Within PBE, rhombohedral ZrSn3S8 (R-3m, #166) (+1.6% [0001] uniaxial strain) (remark: without LO-TO splitting) is found to have a top optical phonon of 313 cm-1.

tetragonal Pt2CuAl (P4/mmm, #123) was studied in LDA (remark: without LO-TO splitting), where its top optical phonon equals 273 cm-1.

Sc2GaN3 (P-3m1) (-2.25% biaxial strain in the (0001) plane, other dimensions held) was studied in MACE-MPA-0 (machine-learned potential) (remark: without LO-TO splitting), where its top optical phonon equals 659 cm-1.

TaRuRhCo (Pmmm) was studied in PET-OMat-S (machine-learned potential) (remark: without LO-TO splitting), where its top optical phonon equals 221 cm-1.

tetragonal Sc3Y2N5 (I4/mmm, #139) was studied in PBE (remark: without LO-TO splitting), where its top optical phonon equals 625 cm-1.

monoclinic GaAlSe3 (Cm, #8) was studied in MACE-MPA-0 (machine-learned potential) (remark: without LO-TO splitting), where its top optical phonon equals 357 cm-1.

Within PET-OMat-S (machine-learned potential), monoclinic ZrW2Mo (P2/m, #10) (remark: without LO-TO splitting) is found to have a top optical phonon of 251 cm-1.

Within PBEsol, tetragonal SnPbGe2 (P-4m2, #115) (remark: without LO-TO splitting) is found to have a top optical phonon of 211 cm-1.

orthorhombic TiTa (Cmmm, #65) was studied in EAM (force field) (remark: without LO-TO splitting), where its top optical phonon equals 243 cm-1.

Within PBEsol, hexagonal LaGe2 (P6/mmm, #191) (remark: without LO-TO splitting) is found to have a top optical phonon of 198 cm-1.

double perovskite Ba2ZnMoO6 was studied in PBEsol (remark: without LO-TO splitting), where its top optical phonon equals 768 cm-1. Experimentally, it has a highest zone-centre phonon of 785 cm⁻¹ (powder, Raman).

Within PBEsol, monoclinic K2LaAlTe4 (C2/m, #12) (remark: without LO-TO splitting) is found to have a top optical phonon of 244 cm-1.

hexagonal TaP (P-6m2, #187) was studied in r²SCAN (remark: without LO-TO splitting), where its top optical phonon equals 366 cm-1. Measurements on TaP (I41md) find a highest zone-centre phonon of 411 cm⁻¹ (single crystal, Raman at room temperature).

Within r²SCAN, trigonal ordered Ta0.5Nb0.5C (P-3m1, #164) (in the TaMoC2 lattice) (remark: without LO-TO splitting) is found to have a top optical phonon of 637 cm-1.

Within LDA, tetragonal ZrO2 (pressure: 6 GPa) (remark: without LO-TO splitting) is found to have a top optical phonon of 687 cm-1. As measured, ZrO2 (tetragonal, P42/nmc) at ambient pressure has a highest zone-centre phonon of 648 cm⁻¹ (powder, Raman spectroscopy).

Within PBEsol, cubic Ta3AlC (Pm-3m, #221) (remark: without LO-TO splitting) is found to have a top optical phonon of 714 cm-1.

Within MACE-MPA-0 (machine-learned potential), rhombohedral Rh2S3 (R-3c, #167) (pressure: 3 GPa) (remark: without LO-TO splitting) is found to have a top optical phonon of 322 cm-1.

Within PBE, a 2D form of ordered WTe0.5Se1.5 (remark: without LO-TO splitting) is found to have a top optical phonon of 287 cm-1.

orthorhombic NiSi (Pmmn, #59) (-0.75% [100] uniaxial strain) was studied in LDA (remark: without LO-TO splitting), where its top optical phonon equals 429 cm-1. When NiSi (Pnma) is measured, the highest zone-centre phonon is 398 cm⁻¹ (film, Raman scattering at room temperature).

delta-WN was studied in PET-OMat-S (machine-learned potential) (remark: without LO-TO splitting), where its top optical phonon equals 388 cm-1.

tetragonal CoIn2Ni (P4/mmm, #123) was studied in MACE-MPA-0 (machine-learned potential) (remark: without LO-TO splitting), where its top optical phonon equals 199 cm-1.

Within PBE, B1 HfN (-3% [001] uniaxial strain) (remark: without LO-TO splitting) is found to have a top optical phonon of 574 cm-1.

rhombohedral PtCu2Co2 (R3m, #160) was studied in PET-OMat-S (machine-learned potential) (remark: without LO-TO splitting), where its top optical phonon equals 261 cm-1.

Within LDA, tetragonal NiAl7 (I4/mmm, #139) (remark: without LO-TO splitting) is found to have a top optical phonon of 379 cm-1.